Calculated properties

rhombohedral ZrLaSe2 (No. 166)
functional: DFT-r2SCAN
volume: 24.0 Å³/atom

BaPdS2 (Cmcm)
functional: DFT-r2SCAN
theoretical band gap: 0.43 eV

monoclinic Cd7Hg3S8Cl4 (No. 8)
functional: r2SCAN+rVV10
volume: 26.5 Å³/atom

Ca3ZnAlAs4 (C2)
functional: DFT-r2SCAN
volume: 23.9 Å³/atom

trigonal V2LiF6 (No. 163)
functional: DFT-r2SCAN
density: 3.80 g/cm³
cohesive energy: 5.02 eV/atom
states at Fermi level: 0.462 per eV per atom

Sr2GaNbO6 (I4/m)
functional: DFT-HSE06
theoretical least direct gap: 4.96 eV
experiment: band gap = 3.8 eV (powder, diffuse reflectance)

tetragonal CdLi2SiS4 (No. 82)
functional: HSEsol
net magnetic moment: 0.00 μB/atom

triclinic HgB3O5 (No. 2)
functional: r2SCAN+rVV10
binding energy of chains: 380 meV/Å

monoclinic Ir2Y5 (No. 15)
functional: DFT-r2SCAN
formation energy: -0.69 eV/atom

monoclinic RhAgTe4 (No. 14)
functional: DFT-r2SCAN
volume: 25.5 Å³/atom

cubic NiS3 (No. 204)
functional: r2SCAN+rVV10
volume: 16.7 Å³/atom

orthorhombic RhGdO3 (No. 62)
functional: DFT-r2SCAN
volume: 11.7 Å³/atom

Li3Sb (Pm-3n)
functional: DFT-PBE
volume: 18.0 Å³/atom
experiment: Li3Sb (Fm-3m): volume = 17.75 Å³/atom (diffraction)

stannite Ag2CdGeSe4 (I-42m)
functional: r2SCAN+rVV10
density: 5.72 g/cm³
energy above competing phases: 21 meV/atom
cohesive energy: 3.15 eV/atom

monoclinic VTi2NaO6 (No. 12)
functional: r2SCAN+U
largest atomic moment: 1.49 μB
magnetisation: 0.00 T
lead of parallel spins over the best other order: -2 meV per magnetic atom

CoAlO3 (R32), no spin
functional: r2SCAN+U
formation energy: -2.27 eV/atom

tetragonal Ir2ErSi2 (No. 139)
functional: DFT-r2SCAN
remark: 4f moments left out
net magnetic moment: 0.00 μB/atom

CrVO4-type titanium(III) phosphate
functional: r2SCAN+U
density: 3.50 g/cm³
energy above competing phases: -46 meV/atom

tetragonal Cr2Na2CP2 (No. 139)
functional: r2SCAN+rVV10
density: 3.38 g/cm³
cohesive energy: 3.80 eV/atom
states at Fermi level: 0.501 per eV per atom

monoclinic SrGe3Br6 (No. 9)
functional: r2SCAN+rVV10
net magnetic moment: 0.00 μB/atom

monoclinic TiCuLa2O6 (No. 14)
functional: r2SCAN+U
volume: 12.3 Å³/atom

rhombohedral OsNi3O6 (No. 146)
functional: DFT-r2SCAN
formation energy: -1.14 eV/atom

triclinic Cs3NiO6 (No. 2)
functional: r2SCAN+U
volume: 22.6 Å³/atom

hexagonal Al3Re2Hf9 (No. 194)
functional: DFT-r2SCAN
theoretical band gap: 0.00 eV